{"formula": "TiC2O6", "sg": "C2", "xc": "MS2", "theoretical lowest direct bandgap [eV]": 3.815}
{"formula": "Zr2S3Se", "sg": "P3m1", "xc": "HSEsol", "theoretical energy gap [eV]": 1.0}
{"formula": "CuCo", "sg": "P-6m2", "case": "uniaxial [11-20] strain of +2%, laterally clamped", "xc": "MEAM (force field)", "ΔE vs. the undeformed cell [meV atom⁻¹]": 3.978, "axial stress under uniaxial loading (tensile positive) [GPa]": 5.335}
{"formula": "t-ZrO2", "xc": "optB88-vdW", "lowest ω_opt(Γ) (< 0 if imaginary) [cm^-1]": 97.14}
{"formula": "PbVAs2Cl2", "sg": "P2/m", "case": "at 0.5 gigapascals", "xc": "DFT-HSE06", "net magnetic moment μ [Bohr magnetons per atom]": 0.2}
{"formula": "PbSiS3", "sg": "R3c", "case": "-1% axial strain in the [0001] direction", "xc": "DFT-HSE06", "theoretical lowest direct bandgap [eV]": 2.073}
{"formula": "A-type Lu2O3", "case": "+0.8% axial strain in the [0001] direction", "xc": "DFT-PBE", "atomic volume [Å³/atom]": 13, "experiment": "unstrained Lu2O3 (I213): volume = 13.94 Å³/atom (diffraction)"}
{"formula": "Ga2InAg", "sg": "C2/m", "xc": "AM05", "formation energy [eV atom⁻¹]": 0.0}
{"formula": "RuCoNi", "sg": "C2/m", "xc": "DFT-PBEsol", "density of electronic states g(E) within roughly 0.2 eV on either side of the Fermi level [states/eV per atom]": 1.375, "near-E_F spin polarization [%]": -16.89, "max. atomic spin moment m_s [Bohr magnetons]": 1.372}
{"formula": "CoNi2Ge6", "sg": "I4/mmm", "case": "on the lattice of CoNi2Si6", "xc": "PW91", "density of electronic states g(E) within roughly 0.2 eV on either side of the Fermi level [states/eV per atom]": 0.244}
{"formula": "NiPdCoRu", "sg": "Pmmm", "case": "-1.5% biaxial strain parallel to (001)", "xc": "DFT-PBE", "unit-cell edge length a [Å]": 3.484, "b-axis length [Å]": 3.718, "unit-cell parameter c [Å]": 3.944, "density [g cm⁻³]": 10.57, "average nearest-neighbour interatomic distance [Å]": 2.548, "distance from nickel to the closest atom in its first coordination shell [Å]": 2.548}
{"formula": "In2Mn21P6", "sg": "Fm-3m", "xc": "DFT-PBE", "unit-cell edge length a [Å]": 11.23}
{"formula": "TaAl", "sg": "P4/mmm", "xc": "DFT-r2SCAN", "atomic volume [Å³/atom]": 17}
{"formula": "AlCo", "sg": "Cm", "case": "-2% biaxial strain parallel to (010)", "xc": "DFT-PBEsol", "longest Co bond length in the first coordination shell [Å]": 2.828, "strain along the (010) plane normal [%]": 1.900}
{"formula": "Ti2Mg3O7", "sg": "Cmc21", "xc": "DFT-HSE06", "theoretical energy gap [eV]": 4.5}
{"formula": "SrCaTi2O6", "sg": "I-42m", "xc": "DFT-PBEsol", "formation energy [eV atom⁻¹]": -3.3}